First-principles data

CaAgAsS4 (I-4)
functional: DFT-r2SCAN
enthalpy of formation: -0.71 eV per atom

TiSn2S2Se4 (P3m1)
functional: DFT (LDA)
remark: doubtful: it includes the strain energy of another functional's geometry
enthalpy of formation: -0.69 eV per atom

zirconium silver germanide (ZrAgGe) (P4/nmm)
functional: DFT-PBEsol
enthalpy of formation: -0.53 eV per atom

scandium yttrium gallium nitride (Sc2Y2GaN5) (R-3m)
functional: DFT-PBEsol
enthalpy of formation: -1.51 eV per atom

RbBaHgBi (F-43m)
functional: WC
enthalpy of formation: -0.59 eV per atom

B20 AlPt
functional: DFT-r2SCAN
enthalpy of formation: -1.12 eV per atom
observed: formation enthalpy = -199.9 kJ/mol, or -1.036 eV/atom (quoted from the de Boer and Pretorius compilations)

magnesium mercury beryllium sulfide (MgHg2Be2S5) (I-4m2)
functional: revTPSS
remark: doubtful: it includes the strain energy of another functional's geometry
enthalpy of formation: -0.68 eV per atom

lithium uranium oxide (Li6UO6) (R-3)
functional: DFT-HSE06
enthalpy of formation: -2.56 eV per atom

tantalum cobalt silicide (Ta2Co3Si) (P63/mmc)
functional: MACE-MPA-0 (machine-learned potential)
enthalpy of formation: -0.50 eV per atom

AlIn4P3As2 (Imm2)
functional: DFT (LDA)
remark: doubtful: it includes the strain energy of another functional's geometry
enthalpy of formation: -0.28 eV per atom

ruthenium palladium silicide (RuPdSi) (P4/nmm)
functional: TPSS
remark: doubtful: it includes the strain energy of another functional's geometry
enthalpy of formation: -0.30 eV per atom

yttrium scandium thallium telluride (YScTl2Te4) (P2/m)
functional: vdW-DF-cx
enthalpy of formation: -1.03 eV per atom